Simulation summary

r²SCAN+rVV10 predicts that Hf2MnFeIr2Al2 (P-4m2) (remark: doubtful; without LO-TO splitting) has a highest zone-center phonon frequency of 318 cm⁻¹. r2SCAN meta-GGA gives Yb2H3Br (P-3m1) an elastic constant C13 of 20.86 GPa, an elastic constant C33 of 104.9 GPa, an elastic constant C44 of 38.36 GPa, a Poisson's ratio (Hill average) of 0.213, a longitudinal speed of sound in a polycrystal of 3.504 km/s and a transverse speed of sound in a polycrystal of 2.115 km/s. r2SCAN meta-GGA gives CsUF6 (cesium hexafluorouranate(V)) (R-3) a volume of 19.3 Å³ per atom. When it is measured, the volume is 19.58 Å³/atom (diffraction). r2SCAN meta-GGA predicts that Ba2IrPtS6 (Fm-3m) has a volume of 22.2 Å³ per atom. HSE06 hybrid DFT gives NbCo3NiAg (R3m) a calculated band gap of 0.00 eV. PET-MAD-S 1.6 (machine-learned potential) predicts that HfPd9Ga2 (P4/mmm) has a bulk modulus of 153 GPa. r2SCAN meta-GGA gives La2Pd4CuGa3 (P-4m2) a density of states within about 0.2 eV of the Fermi level of 0.632 states/eV per atom. PET-OMat-S (machine-learned potential) predicts that Zr4Ni4LiAg (P4/mbm) has a shear modulus (Hill average) of 41.14 GPa, a Young's modulus (Hill average) of 110.1 GPa, a highest zone-centre vibration of the computed cell of 371.2 cm⁻¹, an energy relative to the P4/m order of -2.594 meV/atom, a Poisson's ratio (Hill average) of 0.339 and a longitudinal speed of sound in a polycrystal of 4.870 km/s.